GaBN2 (P-4m2), -1% uniaxial strain along [110] | HSE06+BSE | BSE refractive index at 589 nm: 2.389
Mg2GeO4 (I-42d) | HSE06+BSE | BSE refractive index at 589 nm: 1.782; vs lab value: Mg2GeO4 (Fd-3m): refractive index = 1.769 (powder, at 589 nm, grain immersion in white light)
zinc-blende BeS (F-43m), -1.5% biaxial strain in the (111) plane | HSE06+BSE | BSE refractive index at 589 nm: 2.519
ordered Ga0.2Al0.8N (I-4), +2% uniaxial strain along [110] | G0W0+BSE | BSE refractive index at 589 nm: 2.258
Ca2PbO4 (I4/mmm) | G0W0+BSE | BSE refractive index at 589 nm: 2.235
HgB2GeO6 (R-3), -1.5% biaxial strain in the (11-20) plane | HSE06+BSE | BSE refractive index at 589 nm: 1.987
strontium zirconium oxide (Cmcm), at 2.5 GPa | HSE06+BSE | BSE refractive index at 589 nm: 2.166
LaAgTiO4 (P4/nmm), at 12 GPa | HSE06+BSE | BSE refractive index at 589 nm: 2.293